First-principles data

[mBEEF] dilead trioxide [Pnma, #62], (001) surface, thickness t = 8.8 Å (remark: doubtful: it includes the strain energy of another functional's geometry): surface energy = 0.5 J/m2
[hybrid DFT (HSE06)] Y-Pd-Cu compound Y3PdCu2 [P4/mmm, #123] (remark: doubtful: it includes the strain energy of another functional's geometry): formation energy = -0.5 eV/atom
[DFT (PBEsol)] alpha-Ga4GeO8, molybdenum at the gallium position (4-fold site), 12.5% Mo doping (remark: doubtful: the moment doesn't fit the electron count, so bands are partly filled on this k-mesh): net spin moment of the cell = 2.624 μB, largest spin moment on one atom = 1.452 μB
[hybrid DFT (HSE06)] zinc aluminum selenide [I-42m, #121], tin at the aluminum position, sublattice concentration 1/10: calculated widest gap near the Fermi level = 1.370 eV, calculated gap between filled and empty levels = 0.632 eV, net spin moment of the cell = 1 μB, largest spin moment on one atom = 0.181 μB [measured: undoped ZnAl2Se4 (I-4): band gap 3.52 eV (13 K, optical energy gap)]
[DFT (r2SCAN)] LaAsP [P21/c], (001) surface, 10.1 Å film: mean distance to the nearest neighbour = 2.555 Å, distance between the film's outermost nuclei = 8.151 Å, shortest distance between two atoms = 2.351 Å
[DFT (PBEsol)] Zn2SSe [Pm, #6], neutral selenium-on-sulfur antisite defect (site 3 of 4), relative to the pure elements, supercell of 32 atoms: formation energy = 0.3 eV
[DFT (PBEsol)] Mn-Au-Ag compound MnAu6Ag2 [C2/m, #12]: density of states within about 0.2 eV of the Fermi level = 0.303 states/eV per atom, spin polarisation near the Fermi level = -7.57 %, largest spin moment on one atom = 4.069 μB
[hybrid DFT (HSE06)] zirconium titanium nitride (Zr2TiN) [P63/mmc, #194], (11-20) surface, thickness t = 4.8 Å (remark: doubtful: it includes the strain energy of another functional's geometry): surface energy = 2.1 J/m2